DFT results

ordered Cd0.75Hg0.25Te (0 1 0) surface (Cm), film thickness 11.5 Å | DFT-PBEsol | conduction band minimum below the vacuum level 4.07 eV
ordered PbS0.5Se0.5 (11-20) surface (R-3m), film thickness 8.6 Å | DFT-PBE | conduction band minimum below the vacuum level 3.42 eV
B1 zinc oxide (1 1 0) surface, film thickness 10.7 Å | DFT-r2SCAN | conduction band minimum below the vacuum level 4.95 eV; vs expt.: ZnO (phase not stated): electron affinity 4.1 eV (from conduction band level relative to vacuum)
GeTe (Ibam), sheet, 1 layer | DFT (LDA) | conduction band minimum below the vacuum level 4.84 eV; vs expt.: GeTe (R3m): electron affinity 4.2 eV (2e+20 carriers per cm³, from Al-Al2O3-GeTe junction, tunnelling)
zinc-blende Si0.5Ge0.5 (1 1 0) surface (F-43m), H-terminated 13.7 Å slab | rSCAN | conduction band minimum below the vacuum level 3.50 eV
Mg2CdO3 (1 0 0) surface (C2/m), film thickness 6.6 Å | DFT-PBEsol | conduction band minimum below the vacuum level 3.15 eV
ordered Hf0.5Zr0.5S2 (C2/m), sheet, layer count 2 | DFT-HSE06 | conduction band minimum below the vacuum level 5.07 eV
ordered Mg0.25Cd0.5Zn0.25S (11-20) surface (P3m1), film thickness 6.0 Å | revPBE+D3(BJ) | conduction band minimum below the vacuum level 3.51 eV
HfZrN2Cl2, sheet | DFT-PBE (remark: doubtful) | conduction band minimum below the vacuum level 4.62 eV
InGaAlAs3 (11-20) surface (P3m1), film thickness 4.1 Å | DFT-PBEsol | conduction band minimum below the vacuum level 3.71 eV
ordered InP0.5Sb0.5 (11-20) surface (R3m), film thickness 8.9 Å | revPBE+D3(BJ) | conduction band minimum below the vacuum level 3.85 eV
PbSnSe2 (R-3m), (11-20) surface, 4.3 Å film | DFT-PBE | conduction band minimum below the vacuum level 3.38 eV
ordered MgS0.5Se0.5 (11-20) surface (P3m1), film thickness 10.3 Å | SCAN | conduction band minimum below the vacuum level 3.03 eV
lithium iodide (1 1 0) surface (Fm-3m), film thickness 17.0 Å | DFT-PBE | conduction band minimum below the vacuum level 2.11 eV; vs expt.: LiI (Fm-3m): electron affinity 1.4 eV
LiBGeO4 (1 0 0) surface (I-4), film thickness 9.1 Å | HSE06@PBE | conduction band minimum below the vacuum level 3.49 eV
2H-WS2 (P63/mmc), sheet, 3 layers | DFT (LDA) | conduction band minimum below the vacuum level 4.26 eV; vs expt.: WS2 (R3m): electron affinity 3.62 eV (film, 1 layer, inverse photoemission with UPS)
h-magnesium oxide (11-20) surface (P63/mmc), film thickness 5.2 Å | DFT-PBEsol | conduction band minimum below the vacuum level 2.35 eV; vs expt.: MgO (Fm-3m): electron affinity 1 eV
rock-salt silver chloride (0 0 1) surface, film thickness 21.8 Å | PBE0@PBE | conduction band minimum below the vacuum level 3.83 eV; vs expt.: AgCl (Fm-3m): electron affinity 3 eV
Y2CH2 (11-20) surface (P-3m1), film thickness 7.3 Å | DFT-PBE | conduction band minimum below the vacuum level 2.26 eV
TiAlN2 (11-20) surface (P3m1), film thickness 6.3 Å | DFT (LDA) | conduction band minimum below the vacuum level 3.35 eV
Al3NPSb (0 1 0) surface (Cm), film thickness 5.4 Å | DFT-r2SCAN | conduction band minimum below the vacuum level 4.53 eV
ordered Al0.5Ga0.5P0.5As0.5 (0 1 0) surface (Pmc21), film thickness 6.8 Å | MS2 | conduction band minimum below the vacuum level 3.97 eV
MnBiSbTe4 (R3m), sheet, thickness 1 layer | r2SCAN+rVV10 | conduction band minimum below the vacuum level 3.96 eV
zinc-blende aluminum antimonide (1 1 0) surface, film thickness 6.6 Å | HSE06@PBE | conduction band minimum below the vacuum level 4.61 eV; vs expt.: electron affinity 3.65 eV (single crystal, (110) face, photoelectric threshold minus gap)